We ran r2SCAN+U+rVV10 on CoAl3O4F4 (No. 25) and found that its formation energy is -3.04 eV per atom.
We ran r2SCAN+rVV10 on Cu3AsP (No. 137) and found that its formation energy is 0.04 eV per atom.
When CoNi7 (P-6m2) is calculated with r2SCAN meta-GGA, the formation energy is 0.04 eV per atom.
When Sb4As2Te3 (Cm) (no spin) is calculated with r2SCAN+rVV10, the formation energy is -0.07 eV per atom.
When Sr2Sc2O5 (No. 55) is calculated with r2SCAN meta-GGA, the formation energy is -3.45 eV per atom.
We ran r2SCAN meta-GGA on WGaSi (P4/nmm) and found that its formation energy is 0.04 eV per atom.
When FeAlGe2 (No. 51) is calculated with r2SCAN meta-GGA, the formation energy is 0.06 eV per atom.
When Ni2ZrCN4 (No. 25) is calculated with r2SCAN+rVV10, the formation energy is -0.45 eV per atom.
We ran r2SCAN meta-GGA on BaV3Au (No. 129) and found that its formation energy is -0.05 eV per atom.
We ran r2SCAN+rVV10 on AcTlPo2 (R-3m) and found that its formation energy is -1.10 eV per atom.
When alpha-GeTe (No. 160) is calculated with r2SCAN+rVV10, the formation energy is -0.04 eV per atom. When it is measured, the formation enthalpy is -49.5 kJ/mol (powder, 298 K).
We ran r2SCAN+rVV10 on Sc2Se3 (No. 70) and found that its formation energy is -1.98 eV per atom.
When Ti2VTeSe4 (No. 2) is calculated with r2SCAN+rVV10, the formation energy is -1.15 eV per atom.
We ran r2SCAN+rVV10 on Tl3GaSb4 (No. 215) and found that its formation energy is 0.06 eV per atom.
When SrRu2As2 (I4/mmm) is calculated with r2SCAN meta-GGA, the formation energy is -0.77 eV per atom.
We ran r2SCAN+rVV10 on Au2WSiTe5 (No. 2) and found that its formation energy is -0.01 eV per atom.
We ran r2SCAN meta-GGA on SrScIO6 (No. 149) and found that its formation energy is -2.09 eV per atom.
We ran r2SCAN+U on YScVO4 (No. 62) and found that its formation energy is -3.38 eV per atom.
We ran r2SCAN meta-GGA on Li2Mn2GeO5 (Cm) and found that its formation energy is -2.02 eV per atom.
We ran r2SCAN+rVV10 on KNaTiF6 (No. 33) and found that its formation energy is -3.53 eV per atom.
We ran r2SCAN+rVV10 on hexagonal GaN and found that its formation energy is -0.71 eV per atom. When it is measured, the formation enthalpy is -37.7 kcal/mol (N2 equilibrium pressure).
When MnAlZrO5 (No. 36) is calculated with HSE06 hybrid DFT, the formation energy is -2.86 eV per atom.
When ordered V3As0.5P0.5 (No. 210) is calculated with r2SCAN meta-GGA, the formation energy is -0.62 eV per atom.
We ran r2SCAN+U on MgMnScO4 (No. 74) and found that its formation energy is -2.95 eV per atom.